Calculated properties

With DFT-r2SCAN, we obtain for Y7Cu2P3S5 [P3m1] a mean interband contribution to Im ε between 800 and 2500 nm of 19.1, a spectrally averaged (700–1350 nm) volume-normalised absorption of a small nanosphere in water of 16.2 μm² per μm³ and a spectrally averaged (400–700 nm) volume-normalised absorption of a small nanosphere in water of 22.2 μm² per μm³. Calculations on NiPtO₃ [#148] (temperature: 300, grain: 50) with Boltzmann equation in PET-OMat, on a structure that the potential relaxed and DFT didn't yield an average lattice thermal conductivity at room temperature for a grain size of 50 nm (BTE, machine-learning potential) of 7.64 W/mK. Calculations on NaInTe₂ [#122] with r2SCAN+rVV10 yield an average volume per atom of 37.2 A^3/atom. When NaInTe2 (I4/mcm) is measured, the volume is 31.53 Å³/atom (diffraction). Calculations on Na7Ca2Pd [P4/mmm] with DFT-r2SCAN yield an E_f of -0.14 eV per atom.